formula	space group	measured	method	mean electron effective mass [m_e]
KH5	Imm2	-	DFT-r2SCAN	0.55
Ca3HgBr8	R-3m	-	r2SCAN+rVV10	0.43
Bi2S3	R-3m	Bi2S3 (Pnma): electron mass 0.76 m_e (polycrystal, 3.4e+19 carriers per cm³, 295 K)	r2SCAN+rVV10	0.26
Fr4PoS	P4/mmm	-	r2SCAN+rVV10	0.27